Computed values

| formula | symmetry | system | theory | result | experimental value |
|---|---|---|---|---|---|
| tetragonal TlInTe2 | I4/mcm | - | r2SCANh | calculated smallest direct band-gap energy Eg,dir 1.46 eV; calculated fundamental gap including spin–orbit effects 1.21 eV; calculated density 7.01 g/cm³; formation energy ΔEcp relative to the most competing phases -75 meV atom⁻¹ | band gap = 0.86 eV (indirect) |
| InNd6Si2 | Immm | neutral In vacancy, μ_In at the In-rich limit | DFT (r2SCAN) | energy of formation 2.44 eV | - |
| I2La2Tl | R-3m | - | r2SCAN+rVV10 | shear modulus 9 GPa; Young's modulus 23 GPa | - |
| Co3Ga2 | P4/mmm | - | DFT (r2SCAN) | calculated density 9.06 g/cm³; formation energy ΔEcp relative to the most competing phases 19 meV atom⁻¹; cohesive energy Ec 4.10 eV atom⁻¹; electronic density of states at the Fermi level N(EF) 0.52 per eV per atom | - |
| AlBrCa2O3 | P4/nmm | - | hybrid DFT (HSE06) | calculated smallest direct band-gap energy Eg,dir 6.21 eV; calculated fundamental gap including spin–orbit effects 5.65 eV; calculated density 3.60 g/cm³; formation energy ΔEcp relative to the most competing phases 28 meV atom⁻¹ | - |
| AgCdCuSe4Sn | I-4 | neutral Se vacancy, μ_Se at the Se-rich limit | DFT (r2SCAN) | energy of formation 1.78 eV | - |
| CPd8 | Fm-3m | without spin polarization | DFT (r2SCAN) | calculated density 11.22 g/cm³; cohesive energy Ec 4.43 eV atom⁻¹; electronic density of states at the Fermi level N(EF) 0.613 per eV per atom | - |
| MgSi5Sn18Zr30 | R-3m | - | DFT (r2SCAN) | net spin moment 0.00 μB per atom | - |
| Ca7MgO16 | P1 | - | r2SCAN0 | calculated smallest direct band-gap energy Eg,dir 6.65 eV; calculated density 3.25 g/cm³; formation energy ΔEcp relative to the most competing phases 78 meV atom⁻¹ | - |
| Nb5Te4 | I4/m | - | DFT-LDA | V/N 20.9 Å³/atom | volume = 21.63 Å³/atom (diffraction) |
| Td-IrTaTe4 | - | - | r2SCAN+D4 | V/N 27.0 Å³/atom | - |
| CaNSi | P-3m1 | - | hybrid DFT (HSE06) | calculated smallest direct band-gap energy Eg,dir 0.33 eV | - |